Calculated properties

Compound & Space group & Case & Method & Remark & Result & measured \\
\hline
La5Ag2Sb & I4/mcm & - & DFT (r2SCAN) & - & ⟨V_Bader⟩(La) 28.4 Å3; ⟨V_Bader⟩(Ag) 32.2 Å3; ⟨V_Bader⟩(Sb) 42.5 Å3 & - \\
rhombohedral RbNdTe2 & R-3m, #166 & - & r²SCAN + spin-orbit coupling & - & undoped conductivity σ along lattice vector a divided by scattering time τ at 600 K 3.4e-05 ×10¹⁸ per Ω m s; intrinsic σ/τ along c at 600 K 1e-05 ×10¹⁸ per Ω m s & - \\
trigonal La4Ag3Au2 & P-3m1, #164 & - & DFT (r2SCAN) & - & V_zz(Au) -5.59 ×10²¹ V/m²; asymmetry parameter of the electric field gradient at Au 0.00; magnitude of e²qQ/h at the Au site 73.9 MHz; highest NQR transition frequency for Au 36.9 MHz & - \\
orthorhombic Ca2HfO4 & Pbam, #55 & antisite calcium on the hafnium sublattice & r²SCAN with HSE06 band edges & further charges may be stable & (−1/−2) CTL above the VBM 1.65 eV; (−1/−2) CTL below the CBM 3.82 eV & - \\
rhombohedral Ba2IrSi & R3m, #160 & - & r²SCAN+rVV10 & - & V_zz(Ir) 24.5 ×10²¹ V/m²; asymmetry parameter of the electric field gradient at Ir 0.00; magnitude of e²qQ/h at the Ir site 484 MHz; highest NQR transition frequency for Ir 242 MHz & - \\
Ca5Ga2Sb6 & Pbam & Sb vacancy, site 4h at 0.02 0.4 0.5 & DD-RSH-CAM & further charges may be stable & (+1/−1) CTL above the VBM 0.13 eV; (+1/−1) CTL below the CBM 0.21 eV & - \\
cubic V6MnAl & Pm-3, #200 & - & DFT (r2SCAN) & - & θ_CW -241 K & - \\
tetragonal Pa2Os2In & P4/mbm, #127 & - & DFT (r2SCAN) & - & V_zz(Os) 22.7 ×10²¹ V/m²; asymmetry parameter of the electric field gradient at Os 0.44; magnitude of e²qQ/h at the Os site 473 MHz; highest NQR transition frequency for Os 244 MHz & - \\
tetragonal SrHg2F8 & I422, #97 & - & DFT (r2SCAN) & - & V_zz(Hg) 20.7 ×10²¹ V/m²; asymmetry parameter of the electric field gradient at Hg 0.49 & - \\
tetragonal Ru2PdPt9 & P4/mmm, #123 & - & r²SCAN + spin-orbit coupling & - & magnetocrystalline anisotropy coefficient 3.03 MJ/m³; magnetocrystalline anisotropy (MCA) 1.7 meV per magnetic atom & - \\
SrB2O4 & Pbcn & Cl on O's site, site 8d at 0.09 0.24 0.59, in the growth that favours it most & r²SCAN with HSE06 band edges & - & formation energy (charge +1, Fermi level at VBM) -0.76 eV & - \\
Sr6AlIr2O12 & C2/m & - & DFT (r2SCAN) & - & V_zz(Ir) -1.59 ×10²¹ V/m²; asymmetry parameter of the electric field gradient at Ir 0.88 & - \\
tetragonal Na2BiF6 & P4_2/mnm, #136 & - & DFT (r2SCAN) & - & 6s-projected electron count per Bi site in the occupied bands 1.5; barycentre of the filled part of the Bi 6s band referenced to the valence band edge E_v -8.09 eV; 6p-projected electron count per Bi site in the occupied bands 0.9; barycentre of the filled part of the Bi 6p band referenced to the valence band edge E_v -4.84 eV; 2p-projected electron count per F site in the occupied bands 5.6; barycentre of the filled part of the F 2p band referenced to the valence band edge E_v -3.23 eV & - \\
tetragonal Sc2Mg2PtAuZn2 & P-4m2, #115 & Mössbauer hyperfine parameters of 197Au & DFT (r2SCAN) & - & Au quadrupole splitting -0.16 mm/s; V_zz(Au) -1.50 ×10²¹ V/m²; asymmetry parameter of the electric field gradient at Au 0.00 & - \\
rhombohedral Ta3Fe4Ga & R-3m, #166 & - & r²SCAN + spin-orbit coupling & - & magnetocrystalline anisotropy coefficient 2.03 MJ/m³; magnetocrystalline anisotropy (MCA) 0.35 meV per magnetic atom & - \\
Bi2O2Te (101) on a MgF2 (110) substrate & - & - & r²SCAN+rVV10 with HSE06 band edges & this method missed its lab check & conduction band offset of Bi2O2Te with respect to MgF2 -1.99 eV & - \\
Bi2Se3/PtSe2 vdW heterojunction & - & - & HSE06 with a spin-orbit shift & - & computed bandgap of PtSe2 1.741 eV; computed bandgap of Bi2Se3 0.792 eV & - \\
monoclinic PdAuF6 & P2_1/c, #14 & - & DFT (r2SCAN) & - & V_zz(Au) -29.5 ×10²¹ V/m²; asymmetry parameter of the electric field gradient at Au 0.14; magnitude of e²qQ/h at the Au site 391 MHz; highest NQR transition frequency for Au 196 MHz & - \\
β-sodium gallate & - & - & DFT (r2SCAN) & signs depend on the cell's orientation & SHG coefficient d31 -0.20 pm/V; SHG coefficient d33 -0.16 pm/V; SHG coefficient d32 -0.11 pm/V & - \\
rhombohedral CeAm3O8 & R-3m, #166 & - & hybrid DFT (HSE06) & - & computed electronic band gap 0.82 eV & - \\
KAgO & I4/mmm & Ba on K's site, in the growth that favours it most & r²SCAN with HSE06 band edges & further charges may be stable & ΔH_f (E_F = E_VBM + E_g/2) 0.56 eV & - \\
monoclinic Pb2AuNpO8 & C2/m, #12 & - & DFT (r2SCAN) & - & asymmetry parameter of the electric field gradient at Pb 0.21; V_zz(Au) -6.68 ×10²¹ V/m²; asymmetry parameter of the electric field gradient at Au 0.49; magnitude of e²qQ/h at the Au site 88.4 MHz; highest NQR transition frequency for Au 45.9 MHz & - \\
monoclinic W6PCl17 & C2, #5 & - & r²SCAN+U+rVV10 & - & one-dimensional rms displacement of W atoms at 298 K 0.113 Å; one-dimensional rms displacement of P atoms at 298 K 0.104 Å; one-dimensional rms displacement of Cl atoms at 298 K 0.138 Å & - \\
Yb3Si5 on GaP(110) & - & - & DFT (r2SCAN) & - & interfacial energy γ -0.05 J/m2 & - \\
hexagonal Mo2Mn3Fe & P6_3/mmc, #194 & - & DFT (r2SCAN) & - & θ_CW -1650 K & - \\
monoclinic TlOsH2Br8 & C2/m, #12 & - & r²SCAN+rVV10 & - & V_zz(Os) 3.63 ×10²¹ V/m²; asymmetry parameter of the electric field gradient at Os 0.04; magnitude of e²qQ/h at the Os site 75.5 MHz; highest NQR transition frequency for Os 37.8 MHz & - \\
rhombohedral La2MgMnO6 & R-3, #148 & at 600 K & r²SCAN+U & - & grain-interior phonon thermal conductivity parallel to a at 100 nm grain size 1.6 W m-1 K-1; lattice thermal conductivity κ_L of an individual 100 nm crystallite along the b axis 1.6 W m-1 K-1; lattice thermal conductivity along the c axis within a single 100 nm grain 1.8 W m-1 K-1 & - \\
C54 RuAl2 & - & - & GW (G0W0@HSE06) & - & computed band gap with SOC 0.54 eV; computed minimum direct band gap with spin-orbit coupling 1.59 eV & band gap 0.3 eV (polycrystal, 95% dense, Arrhenius fit of resistivity above 500 K) \\
monoclinic ordered Sr0.5Ca0.5N2 & C2, #5 & - & DFT (r2SCAN) & - & √⟨u_a²⟩ of Sr at 298 K 0.083 Å; r.m.s. amplitude of vibration of strontium parallel to the b axis at 298 K 0.081 Å; rms thermal displacement of Sr atoms parallel to c at 298 K 0.086 Å; √⟨u_a²⟩ of Ca at 298 K 0.093 Å; r.m.s. amplitude of vibration of calcium parallel to the b axis at 298 K 0.095 Å; rms thermal displacement of Ca atoms parallel to c at 298 K 0.088 Å & - \\
rhombohedral MnPt2Sn4 & R-3m, #166 & - & DFT (r2SCAN) & - & V_zz(Pt) -2.99 ×10²¹ V/m²; asymmetry parameter of the electric field gradient at Pt 0.00 & - \\
orthorhombic Y3PdGe2 & Pnma, #62 & - & DFT (r2SCAN) & - & net magnetic moment μ 0.00 Bohr magnetons per atom & - \\
tetragonal Ca3Al2 & P4_2/mnm, #136 & - & DFT (r2SCAN) & - & (ρλ)_max (worst transport axis) 83.9 ×10⁻¹⁶ Ω m² & - \\